DFT results

Zr2NbN3 (P-3m1), S substituting for N (next to 6 Zr), 1 in 12 | DFT (PBE) | near-Fermi-level density of states (DOS, window half-width ≈ 0.4 eV): 0.372 states/eV per atom
akimotoite (magnesium metasilicate) (R-3, rhombohedral) | DFT (LDA) | calculated electronic band gap: 6.42 eV [experiment: MgSiO3 (enstatite, Pbca): band gap = 8.8 eV (300 K, normal-incidence specular reflectance)]
AlIn2GaAs2Sb2 (Pmm2, orthorhombic) | DFT (PBEsol) | unit-cell parameter a: 4.292 Å | b: 8.680 Å | c-axis lattice parameter: 6.114 Å
vanadium disilicide, (0001)-oriented film, t ≈ 10 Å, outermost V atoms replaced with Ta | DFT (r2SCAN) (remark: doubtful) | near-Fermi-level density of states (DOS, window half-width ≈ 0.2 eV): 0.639 states/eV per atom
BGaAlSb3 (P3m1, trigonal), (11-20) slab, 6.2 Å thick | DFT (PBEsol) | mean distance to the closest neighbouring atom: 2.380 Å | film thickness measured between the outermost atomic centers: 5.165 Å | shortest nearest-neighbor distance: 1.684 Å
ZrS2 (Pca21) | DFT (r2SCAN) | volume: 20.2 Å³ per atom
pyrite-type platinum diantimonide (Pa-3, cubic), (111) slab, 11.2 Å thick | DFT (PBEsol) (remark: doubtful: the cells may differ in a second way, such as a distortion that only some of them made, so their differences needn't come from the stated change) | near-Fermi-level density of states (DOS, window half-width ≈ 0.4 eV): 0.402 states/eV per atom
InGaS3 (R3c), (11-20) surface, 12.7 Å film | PBEsol+D3(BJ) | VBM depth below vacuum: 6.42 eV
TaAsP (Cm) | LAK | near-Fermi-level density of states (DOS, window half-width ≈ 0.4 eV): 0.086 states/eV per atom
hafnium nitride iodide (R-3m, rhombohedral), nanosheet, thickness of 2 layers | HSE03 | calculated electronic band gap: 1.57 eV
Na3Ag2Cl5 (C2/m), Br substituting for Cl (site 1 of 3), 1 in 15 | SevenNet-l3i5 (machine-learned potential) | energy of substitution: 0.44 eV
Hf3S2Se2Te2, neutral Hf vacancy (next to 1 S, 3 Se and 2 Te) in a sheet, 27-atom cell, μi = μi(pure element) | PET-OMat-S (machine-learned potential) | E_form: 5.48 eV
β-germanium nitride (P6_3/m, hexagonal) | DFT (PBE) (remark: doubtful: it includes the strain energy of another functional's geometry) | heat of formation: 0.00 eV atom⁻¹ [experiment: Ge3N4 (phase not stated): formation enthalpy = -61.9 kJ/mol, or -0.0917 eV/atom (298 K)]
WGeSi (I4mm, tetragonal), (110) slab, 11.5 Å thick | DFT (PBEsol) | surface energy γ: 2.26 J/m^2
LaBa2TaO6 (C2/m), (010) surface, 9.1 Å film | DFT (PBEsol) | VBM depth below vacuum: 5.09 eV
alpha-sodium metavanadate | DFT (PBE) | heat of formation: -2.32 eV atom⁻¹ [experiment: formation enthalpy = -1148 kJ/mol (298 K, Barin's thermochemical tables)]
MnFe2Al (I4/mmm, tetragonal) | hybrid DFT (HSE06) | calculated largest eigenvalue gap in the neighborhood of the Fermi level: 0.241 eV | calculated E_gap (HOMO-LUMO): 0.241 eV | largest local magnetic moment (spin contribution): 3.069 Bohr magnetons
IrAgSi2 (Pmn2_1, orthorhombic), Co substituting for Ir, x_Co = 12.5% | PW91 | near-Fermi-level density of states (DOS, window half-width ≈ 0.4 eV): 0.358 states/eV per atom
Mn2ZnAl (P4/mmm, tetragonal), (110) slab, 7.7 Å thick | DFT (PBEsol) | near-Fermi-level density of states (DOS, window half-width ≈ 0.2 eV): 0.842 states/eV per atom | spin polarization near EF: -25.99 % | largest local magnetic moment (spin contribution): 2.916 Bohr magnetons
rock-salt CdS (Fm-3m) | PET-MAD-S 1.6 (machine-learned potential) | volume: 20.2 Å³ per atom [experiment: CdS (F-43m): volume = 24.81 Å³/atom (diffraction)]
rock-salt TiN (Fm-3m), (001) surface, 8.3 Å film | DFT (r2SCAN) | WF: 2.56 eV [experiment: TiN (Fm-3m): work function = 3.74 eV (approximate value)]
r-BN (R3m), sheet, 2 layers | r2SCAN+rVV10 | directionally averaged hole effective mass (harmonic mean): 1.449 m_e
InAlAsSb (R3m, rhombohedral) | DFT (PBEsol) (remark: doubtful) | near-Fermi-level density of states (DOS, window half-width ≈ 0.2 eV): 0.035 states/eV per atom
NiSc (P4/mmm, tetragonal), Pt substituting for Ni, doped with 25% platinum and biaxially strained by +3% in the (001) plane | WC | near-Fermi-level density of states (DOS, window half-width ≈ 0.4 eV): 0.697 states/eV per atom